HfTi3Si4 (Pm), -2% biaxial strain in the (001) plane / SevenNet-0 (machine-learned potential) / mean atomic volume: 15 Å³/atom
Ta2NbN3 (#189) / DFT-PBEsol / mean atomic volume: 11 Å³/atom
PdPb4 (#68), +0.5% uniaxial strain along [010] / MACE-MPA-0 (machine-learned potential) / mean atomic volume: 29 Å³/atom
cubic SrCoO3, +0.5% biaxial strain in the (001) plane / DFT-PBEsol / mean atomic volume: 11 Å³/atom [observed: unstrained SrCoO3 (Pm-3m): volume = 11.23 Å³/atom (diffraction)]
KCaZrTaO6 (#216) / DFT-r2SCAN / mean atomic volume: 13 Å³/atom
Zr2S2SeTe (#156) / PBE+D3(BJ) (remark: doubtful) / mean atomic volume: 24 Å³/atom
YInGaN3 (C2/m), at 3 GPa / DFT-PBEsol / mean atomic volume: 12 Å³/atom
Mn2Ni2Ta2O9 (P-3c1) / PBE+U / mean atomic volume: 11 Å³/atom
TaMo (#65), +2.25% biaxial strain in the (100) plane / DFT-PBE / mean atomic volume: 17 Å³/atom
Ba2ZnTeO6 (#225), -1% biaxial strain in the (001) plane / DFT-PBE / mean atomic volume: 14 Å³/atom
Pb2HfRuO6 (#225) / SevenNet-l3i5 (machine-learned potential) / mean atomic volume: 13 Å³/atom
Ca3Ga2O5Cl2 (#139), -2% uniaxial strain along [110] / SevenNet-0+D3(BJ) (machine-learned potential) / mean atomic volume: 14 Å³/atom
WS2 (P63/mmc), +1.2% biaxial strain in the (0001) plane / GFN1-xTB (tight binding) / mean atomic volume: 17 Å³/atom [observed: unstrained WS2 (P63/mmc): volume = 17.68 Å³/atom (diffraction)]
Pb4SnS5 (#139) / DFT-PBE / mean atomic volume: 27 Å³/atom
SnGeO4 (#65), -0.8% uniaxial strain along [100] / PET-MAD-S 1.6+D3(BJ) (machine-learned potential) / mean atomic volume: 11 Å³/atom
Cs6OBr4 (#167) / DFT-PBE / mean atomic volume: 46 Å³/atom
Co2OS (P3m1) / DFT-PBEsol / mean atomic volume: 12 Å³/atom
SnZn2SeTe2 (#8) / DFT-r2SCAN / mean atomic volume: 30 Å³/atom
BaSnS2 (P21/c), -1% uniaxial strain along [010] / MACE-MPA-0 (machine-learned potential) / mean atomic volume: 30 Å³/atom [observed: unstrained BaSnS2 (P21/c): volume = 28.57 Å³/atom (diffraction)]
CaZnAsF (P-6m2), at 6 GPa / DFT (LDA) / mean atomic volume: 21 Å³/atom
Fe2Co5Pt3 (#156) / DFT-PBEsol / mean atomic volume: 12 Å³/atom
Mg3Cd2ZnSe6 (#1), Cm order with 40% unlike pairs / DFT-PBEsol / mean atomic volume: 26 Å³/atom
PtCd4 (Ccce) / DFT-PBEsol / mean atomic volume: 23 Å³/atom
CdSnO2 (P4mm), at 4.5 GPa / r2SCAN+rVV10 / mean atomic volume: 15 Å³/atom
ZrCuSi2 (#129) / PET-OMat-S (machine-learned potential) / mean atomic volume: 16 Å³/atom
MoNbCN (#123) / DFT-PBE / mean atomic volume: 11 Å³/atom
AuBiF4 (Cmmm) / PBE+D3(BJ) / mean atomic volume: 19 Å³/atom
TaNbO5 (#12) / DFT-PBE / mean atomic volume: 14 Å³/atom
Sr2LaTaP4 (#12) / DFT-PBE / mean atomic volume: 25 Å³/atom
Hg2GeSe4 (#82), +0.5% biaxial strain in the (100) plane / DFT-PBEsol / mean atomic volume: 26 Å³/atom [observed: unstrained Hg2GeSe4 (I-4): volume = 25.93 Å³/atom (diffraction)]
B3V3N8 (#6) / DFT-PBE / mean atomic volume: 10 Å³/atom
Y3NiB4 (#71) / DFT-PBE / mean atomic volume: 16 Å³/atom